r2SCAN predicts that PtSeO4 [#63] (remark: doubtful) has a c-axis length of 6.434 angstrom.
PBEsol predicts that Ni7Cu2 [#162] has a mean atomic volume of 10.6 Å3/atom.
r2SCAN predicts that Li2AuTaSe2S2 [#42] has a directional harmonic mean hole mass ⟨1/mh*⟩⁻¹ of 1.103 m0.
HSE03 predicts that TaNi2B4 [#71] has a DOS within ~0.2 eV of EF of 0.279 states/eV per atom.
r2SCAN predicts that Rb2FeF5 [#123] (uniaxial strain ε = +1.5% along [001]) has a mean atomic volume of 19.0 Å3/atom. In the lab, unstrained Rb2FeF5 (Pnma) shows a volume of 16.48 Å³/atom (diffraction).
EV93 gives ilmenite-type CuVO3 [#148] an optical absorption threshold at 10 per micron of 0.980 eV, a R(589 nm) of 50.39 %, a refractive index at 589 nm of 2.552, an extinction coefficient κ (λ = 589 nm) of 2.821, a refractive index at 193 nm of 2.128 and an extinction coefficient κ (λ = 193 nm) of 0.709.
HSE06+D3(BJ) predicts that SnPtS2Se2 [#6] (in the TiPtS2Se2 lattice) has a calculated smallest direct gap of 1.418 eV.
PBEsol gives Sr3Ga3Ge2TaO14 [P321] (+3% biaxial strain in the (0001) plane, other dimensions held) (remark: doubtful) a directional harmonic mean hole mass ⟨1/mh*⟩⁻¹ of 3.087 m0.
PET-OMat-S (machine-learned potential) gives Zn5Hg2Se7 [#160] an incompressibility of 50 GPa.
r2SCAN predicts that Pd2In3Bi [Fmm2] has a mean atomic volume of 21.3 Å3/atom.
PBEsol predicts that Cd3Y4Fe2 [#10] (in the Mg3Y4Fe2 lattice) has a DOS within ~0.2 eV of EF of 0.945 states/eV per atom, a spin polarization near EF of -19.18 %, an arithmetic mean of the Voigt and Reuss shear moduli of 23.44 GPa, an isotropic Young's modulus in the Voigt–Reuss–Hill (VRH) scheme of 60.46 GPa, a largest local spin magnetic moment μ_spin of 1.602 μB and a νH of 0.290.
PET-OMat-S (machine-learned potential) predicts that Rb2FeO4 [Cmcm] has a mean atomic volume of 21.0 Å3/atom.
PBEsol predicts that Mg2Zn5S5Se2 [#8] has an electron effective mass m* of 0.17 m0.
PBEsol predicts that Sr2Si3 [#63] (biaxially strained by -2.4% in the (001) plane) (remark: doubtful) has a DOS within ~0.2 eV of EF of 0.512 states/eV per atom.
r2SCAN predicts that CsCr5Se8 [#12] has a mean atomic volume of 22.4 Å3/atom.
HSE06 gives MgB4 [#62] (biaxially strained by +2.4% in the (100) plane) a calculated smallest direct gap of 1.238 eV, a directional harmonic mean hole mass ⟨1/mh*⟩⁻¹ of 0.352 m0, a strain energy of 11.21 meV/atom and a mean in-plane stress σ∥ (positive = tensile) of 8.360 GPa.